We ran TASK on tetragonal KMnAs (space group P4/nmm) (remark: not the ground state) and found that its near-Fermi-level density of states (DOS, window half-width ≈ 0.2 eV) is 0.512 states/eV per atom, its spin polarization around the Fermi energy is -28.03 % and its largest local spin magnetic moment μ_spin is 3.831 Bohr magnetons. Experimentally, KMnAs (P4/nmm) has an ordered moment of 4.03 μB (powder, for Mn, 14 K, neutron diffraction).
When trigonal Sn₃Ge₂Si (space group P3m1) (under biaxial strain of -0.75% in the (0001) plane) is calculated with DFT-HSE06, the near-Fermi-level density of states (DOS, window half-width ≈ 0.4 eV) is 0.084 states/eV per atom.
We ran rev-vdW-DF2 on orthorhombic MoF₆ (space group Pnma) (uniaxial strain ∥ [001]: +1.5%) and found that its mean atomic volume is 14.8 A^3/atom. In the lab, unstrained MoF6 (Pnma) shows a volume of 14.21 Å³/atom (diffraction).
We ran MACE-MPA-0 (machine-learned potential) on HfZr2NbS8 (space group I4/mmm) (remark: without LO-TO splitting) and found that its highest phonon wavenumber at q = 0 (without LO–TO splitting) is 281 cm⁻¹.